DFT results

| compound | symmetry | system | theory | remark | result | observed |
|---|---|---|---|---|---|---|
| PbVS₃ | Pm3̄m | - | LDA | - | theoretical band gap 0.00 eV | - |
| MnB2 | P6/mmm | -1.2% biaxial strain in the (11-20) plane | PBE | not the ground state; without LO-TO splitting | top optical phonon 899 cm⁻¹ | - |
| Pb2TeS | P-4m2 | - | PBE | doubtful: the gap is so narrow that the bands may be inverted | mean electron mass 0.40 electron masses | - |
| Pb₂SnTiO₆ | Amm2 | +1% (001) biaxial strain | r2SCANh | - | theoretical smallest direct gap 3.350 eV | - |
| Th2SbO2I | P4mm | - | MACE-MPA-0 (machine-learned potential) | - | shear modulus (Hill average) 59.29 GPa; Young's modulus (Hill average) 152.3 GPa; elastic constant C11 165.2 GPa; elastic constant C12 86.11 GPa; elastic constant C13 92.69 GPa; elastic constant C33 189.3 GPa | - |
| lithium gallium oxide | P4₁2₁2 | - | HSE06@PBE | - | theoretical smallest direct gap 5.052 eV | LiGaO2 (orthorhombic, Pna21): band gap 5.6 eV |
| HfMoCN | P-6 | at 4 GPa | r²SCAN | - | volume 11.7 Å³ per atom | - |
| TiTaGe₄ | F222 | - | revPBE | - | density of states within about 0.2 eV of the Fermi level 0.356 states/eV per atom | - |
| NiSc | Pm3̄m | -3% (001) biaxial strain | WC | - | mean Fermi velocity 5.959 10⁵ m/s | - |
| W3MoSe8 | P-6m2 | +2% uniaxial strain along [11-20] | LDA | - | hole mass (harmonic mean over directions) 0.893 m_e | - |
| CaGa₂C₂ | P2/m | - | PBEsol | - | energy of formation 0.55 eV per atom | - |
| Fe₂Ni₅ | R3̄m | +0.75% (112̄0) biaxial strain | MACE-MPA-0 (machine-learned potential) | - | volume 11.4 Å³ per atom | - |
| LiLaIn₆ | P4/mmm | uniaxially strained by +3% along [110] | MACE-MPA-0 (machine-learned potential) | - | lowest optical phonon at the zone centre (negative if imaginary) 41.62 cm⁻¹ | - |
| Pd₄Ni₃ | R3̄m | +3% (0001) biaxial strain | WC | - | net moment 0.51 μB per atom | - |
| sodium bismuthide | Fm3̄m | - | r²SCAN | - | lowest optical phonon at the zone centre (negative if imaginary) 78.62 cm⁻¹ | - |
| CuZn | R-3m | +1.5% biaxial strain in the (0001) plane | r²SCAN | - | density of states within about 0.2 eV of the Fermi level 0.264 states/eV per atom | - |
| α′-Ag3In | Pm-3m | - | LDA | - | volume 17.2 Å³ per atom | volume 17.79 Å³/atom (diffraction) |
| Al₃AsSb₂ | Imm2 | - | r²SCAN | - | theoretical band gap 1.32 eV | - |
| germania | C222₁ | - | r²SCAN | - | density 3.578 g/cm³; mean distance to the nearest neighbour 1.731 Å; lattice constant a 5.016 Å; lattice constant b 9.029 Å; lattice constant c 8.576 Å; mean distance from the Ge site to its 4 nearest neighbours 1.738 Å | GeO2 (phase not stated): density 4.25 g/cm³ |
| Ta2O5 | Cmmm | +3% biaxial strain in the (001) plane | HSE06@PBE | - | theoretical band gap 3.89 eV | unstrained Ta2O5 (phase not stated): band gap 4.0 eV (approximate) |
| TaWC | P3m1 | - | PBEsol | - | density 16.15 g/cm³; mean distance to the nearest neighbour 2.134 Å; lattice constant a 3.072 Å; lattice constant c 4.739 Å; mean distance from the W site to its 3 nearest neighbours 2.119 Å | - |
| Co₅AuSn₂ | Amm2 | - | PET-OMat-S (machine-learned potential) | - | energy of formation 0.14 eV per atom | - |
| LiNbO3-type ZnSnO3 | R3c | - | PBE | - | volume 11.7 Å³ per atom | - |
| SnCdS₂ | - | freestanding sheet, in the SnCdSe₂ lattice | rSCAN | - | hole mass (harmonic mean over directions) 0.672 m_e | - |
| cubic PTO | Pm3̄m | Pmmm prior to relaxation | PBEsol | - | lowest optical phonon at the zone centre (negative if imaginary) -149.7 cm⁻¹; mean electronic relative permittivity 8.644 | PbTiO3 (P4mm): electronic permittivity 6.25 |
| In4Ga2NSb5 | P3m1 | - | r²SCAN | - | energy of formation -0.04 eV per atom | - |
| Hg₃S₂Se | Cm | - | PBEsol | - | density 7.787 g/cm³; mean distance to the nearest neighbour 2.559 Å; lattice constant a 7.296 Å; lattice constant b 12.64 Å; lattice constant c 7.307 Å; β of the conventional cell 109.5 ° | - |
| Hg₂PCl | R3m | - | PBE+D3 | doubtful: it includes the strain energy of another functional's geometry | energy of formation -0.12 eV per atom | - |
| molybdenum mononitride | P6₃/mmc | (0001)-plane biaxial strain: +2%, cell clamped out of plane | MACE-MPA-0 (machine-learned potential) | - | lowest optical phonon at the zone centre (negative if imaginary) 92.55 cm⁻¹ | - |
| RuIn₃ | P4₂/mnm | +1.2% (001) biaxial strain | r²SCAN | - | strain normal to the (001) plane -1.357 % | - |
| TiAl3 | I4/mmm | on the lattice of HfAl3 | r²SCAN | - | mean distance to the nearest neighbour 2.810 Å; mean distance from the Ti site to its 12 nearest neighbours 2.880 Å | - |
| ordered Sn₀.₅Ge₀.₂₅Si₀.₂₅O₂ | Cmmm | -1.5% (010) biaxial strain | PBEsol | - | lattice constant a 6.267 Å; lattice constant b 6.516 Å; lattice constant c 5.931 Å; density 6.392 g/cm³; mean distance to the nearest neighbour 1.841 Å; shortest distance from O to its first shell of neighbours 1.758 Å | - |